First-principles data

| Formula | Space group | System | experimental value | Theory | Remark | Result |
|---|---|---|---|---|---|---|
| MgAgSn | P63/mmc | - | - | r2SCAN+SOC | - | volume 21.3 Å³/atom |
| In3Sb2 | P-3m1, #164 | - | - | LDA | - | volume 29.2 Å³/atom |
| RhCsSe2 | P-3m1, #164 | - | - | GGA-PBEsol | - | formation energy -0.70 eV/atom |
| Ca6Se3O2 | C2/m, #12 | ε_biax = +1% in the (001) plane | - | AM05 | doubtful: the gap is so narrow that the bands may be crossed or inverted | calculated smallest direct gap 0.387 eV |
| Ti4NiAg | P4/mmm | - | - | r²SCAN | - | density of states within about 0.4 eV of the Fermi level 0.708 states/eV per atom; highest zone-centre vibration of the computed cell 315.7 cm⁻¹ |
| Ga2Al2As3Sb | Cmm2 | - | - | r²SCAN | without LO-TO splitting | highest zone-center phonon frequency 366 cm-1 |
| Mo2SnWS8 | P-6m2, #187 | - | - | HSE06+D3(BJ) | - | formation energy -0.77 eV/atom |
| NbAl | C2/m | - | - | HSE06 | - | density of states within about 0.4 eV of the Fermi level 0.380 states/eV per atom; highest zone-centre vibration of the computed cell 331.2 cm⁻¹ |
| Li2In2Se3Te | C2 | - | - | SCAN | doubtful: it includes the strain energy of another functional's geometry | formation energy -0.93 eV/atom |
| PtRuO4 | Cmmm, #65 | ε_biax = +1.2% in the (001) plane | - | HISS | doubtful: the run may have ended in a false, metastable or unconverged electronic or spin state; without LO-TO splitting | highest zone-center phonon frequency 813 cm-1 |
| CdPb4Se5 | R-3m, #166 | - | - | GFN1-xTB (tight binding) | - | shear modulus (Hill average) 25.09 GPa; Young's modulus (Hill average) 67.52 GPa; elastic constant C11 108.8 GPa; elastic constant C12 51.64 GPa; elastic constant C13 60.75 GPa; elastic constant C33 92.30 GPa |
| TiWB2 | Amm2 | - | - | rev-vdW-DF2 | - | volume 10.2 Å³/atom |
| ordered Rb0.6Li0.4I | Immm, #71 | - | - | SevenNet-l3i5+D3(BJ) (machine-learned potential) | - | shear modulus (Hill average) 7.29 GPa; Young's modulus (Hill average) 18.93 GPa; Poisson's ratio (Hill average) 0.298; longitudinal speed of sound in a polycrystal 2.503 km/s; transverse speed of sound in a polycrystal 1.342 km/s; elastic Debye temperature 133.8 K |
| zircon lutetium orthovanadate | - | - | band gap = 3.76 eV (optical absorption) | vdW-DF2 | - | calculated band gap 2.89 eV |
| PbCd3SeTe3 | R3m, #160 | - | - | GGA-PBEsol | - | formation energy -0.33 eV/atom |
| Hg2SrSi2 | I4/mmm, #139 | - | - | LAK | doubtful: it includes the strain energy of another functional's geometry | formation energy 0.34 eV/atom |
| potassium metagallate (KGaO2) | Pna2_1, #33 | at the lattice parameters of KAlO2 | - | HISS | - | lowest optical phonon at the zone centre (negative if imaginary) 60.89 cm⁻¹ |
| ordered CdS0.25Se0.25Te0.5 | P-42m, #111 | - | - | r²SCAN | - | lattice constant a 6.294 Å; lattice constant c 6.255 Å; density 5.468 g/cm³; mean distance to the nearest neighbour 2.657 Å |
| ordered AlP0.6Sb0.4 | I-4m2, #119 | - | - | WC | doubtful: it includes the strain energy of another functional's geometry | formation energy -0.36 eV/atom |
| Li3ClI2 | Imm2 | +0.75% biaxial strain in the (001) plane | - | r²SCAN | - | energy relative to the unstrained cell 0.156 meV/atom; mean in-plane stress, positive in tension 0.116 GPa |
| SbRuO3 | R3c, #161 | - | - | HSE06 | doubtful: it relaxed to a cell whose proportions differ from the given one's by over 8% | density of states within about 0.4 eV of the Fermi level 0.325 states/eV per atom; highest zone-centre vibration of the computed cell 563.9 cm⁻¹ |
| ordered Ba0.5Sr0.5Cu2 | P6/mmm, #191 | - | - | GGA-PBEsol | - | resistivity times mean free path, ρλ (in the basal plane) 13.82 10⁻¹⁶ Ω m²; resistivity times mean free path, ρλ (along c) 26.37 10⁻¹⁶ Ω m²; Poisson's ratio (Hill average) 0.296; longitudinal speed of sound in a polycrystal 3.678 km/s; transverse speed of sound in a polycrystal 1.981 km/s; elastic Debye temperature 233.8 K |
| CoMn2CrTa2 | C2/m, #12 | - | - | GGA-PBEsol | - | lowest optical phonon at the zone centre (negative if imaginary) 118.2 cm⁻¹ |
| PtCoSi4 | P4/mmm, #123 | - | - | r²SCAN | - | highest zone-centre vibration of the computed cell 449.6 cm⁻¹ |
| CdSr2C3N6 | C2/m, #12 | - | - | PET-OMAD-S (machine-learned potential) | - | shear modulus (Hill average) 16.70 GPa; Young's modulus (Hill average) 46.26 GPa; highest zone-centre vibration of the computed cell 2021 cm⁻¹; energy of mixing from CdCN2 and SrCN2 in the R-3m structure 8.323 meV/atom; Poisson's ratio (Hill average) 0.385; longitudinal speed of sound in a polycrystal 4.938 km/s |
| WZrCrN3 | P3m1, #156 | - | - | r2SCAN+rVV10 | - | density of states within about 0.2 eV of the Fermi level 0.428 states/eV per atom |
| AlZnPdRh | P4mm, #99 | - | - | GGA-PBEsol | - | bulk modulus 187 GPa |
| Zn2PtSi | P6_3/mmc, #194 | at the lattice parameters of PtZn2Al | - | r²SCAN | - | phonon-limited resistivity at 300 K 21.7 μΩ cm |
| ScNaS2 | P-3m1, #164 | - | - | GGA-PBEsol | - | formation energy -1.77 eV/atom |
| ordered Mg0.5Cd0.5O | I-42d, #122 | - | - | r2SCAN+D3(BJ)-ATM | - | calculated band gap 1.69 eV |
| In4GaAs5 | I-4 | - | - | rev-vdW-DF2 | - | lowest optical phonon at the zone centre (negative if imaginary) 52.89 cm⁻¹ |
| Nb2NiSi2 | P4/mbm | - | - | LDA | - | density of states within about 0.2 eV of the Fermi level 0.573 states/eV per atom |